Q: What does PBEsol give for Ga2PAs in P3m1?
A: The lattice constant a is 3.910 angstrom, the c is 6.450 angstrom, the density is 4.771 g/cc and the mean NN distance is 2.383 angstrom.

Q: What does r2SCAN give for NaLi5Bi2 in P3m1 (remark: without LO-TO splitting)?
A: The ω_max(Γ) is 366 cm-1.

Q: What does rSCAN give for the lithium chromium telluride LiCrTe2 in P-3m1?
A: The magnetic moment per atom is 0.75 μ_B/atom.

Q: What does HSE06@PBE give for rock-salt BaO?
A: The theoretical E_gap is 3.38 eV.
Experimentally, BaO (Fm-3m) has a band gap of 4.2 eV (single crystal).

Q: What does PBEsol give for the strontium lead titanium oxide Sr2PbTiO6 in P4/mmm?
A: The E_f is -2.46 eV atom⁻¹.

Task: estimate the rSCAN result for rhombohedral FeBiO3 in R3c (ε_[0001] = +1%, uniaxial) (remark: not the ground state).
Answer: average volume per atom 12.7 Å3/atom
When unstrained FeBiO3 (R3c) is measured, the volume is 12.40 Å³/atom (10 K, diffraction).

Q: What does PBE give for the praseodymium copper oxide PrCuO2 in R-3m (ε_[1-100] = +2%, uniaxial)?
A: The magnetic moment per atom is 0.50 μ_B/atom.

Task: estimate the WC result for the cobalt zinc fluoride Co3ZnF8 in P2/m (ε_[010] = +1.5%, uniaxial).
Answer: maximum local spin moment 2.622 Bohr magnetons